Calculated properties

According to r2SCAN, Gd3Au5O12 (C2/c) has a heat of formation of -1.57 eV/atom.

According to r2SCAN, the (012) facet of intermetallic NbNiIr (Pnma, #62) (treated as non-magnetic) has a work function of 4.69 eV.

According to r2SCAN, intermetallic RhIr₂Sn₃ (P6₃/mmc, #194) has a shear modulus of elasticity of 57 GPa and an E of 154 GPa.

At the QSGW level, smirnite (Bi₂O₅Te) shows a calculated band gap E_g of 4.50 eV. Measurements on it find a band gap of 3.21 eV.

At the Boltzmann equation in r2SCAN level, calcium metagermanate garnet shows an off-diagonal share of the lattice thermal conductivity at 300 K from r2SCAN Boltzmann transport of 17.41 % and an average frequency-normalised phonon broadening at 300 K at the r2SCAN level of 1.4 %.

At the r2SCAN+U with independent particles and r2SCAN+U's gap level, BeMgO₈Ti₂V₂ (P2₁, #4) shows a variation of the optical absorption onset with polarisation of 0.14 eV, an IPA optical dielectric constant of 6.95, an optical absorption coefficient α at 589 nm of 3.57 per μm and a maximum theoretical power conversion efficiency (PCE) of a solar absorber layer 30 nm thick of 7.1 %.

At the r2SCAN level, AsB₂O₆Rb (I-42d, #122) shows a magnetic moment of 0.00 μB/atom.

At the r2SCAN level, sodium bismuth oxide (NaBiO₂) (C2/c, #15) shows a magnetic moment of 0.00 μB/atom.

According to HSE06, InSSb (C2/m, #12) has a calculated band gap E_g of 1.40 eV.

At the r2SCAN+rVV10 level, Cl₅F₃GeNb (P-1, #2) shows a heat of formation of -1.99 eV/atom.

At the r2SCAN level, SiB2 (P6/mmm) shows a signed spin polarisation of the current (majority +, minority −) of 0.00 %, a minimum plasma energy ħω_p over all directions of 11.68 eV, a max. eigenvalue of the ω_p tensor of 13.11 eV, a resistivity × mean free path (ρλ) of 6.0 10⁻¹⁶ Ω m², a product of bulk resistivity and mean free path along the most favourable axis of 4.9 10⁻¹⁶ Ω m² and a resistivity times electron mean free path along the axis where the product is largest of 6.7 10⁻¹⁶ Ω m².

At the r2SCAN level, lanthanum polonide (Fm-3m, #225) shows a magnetic moment of 0.00 μB/atom.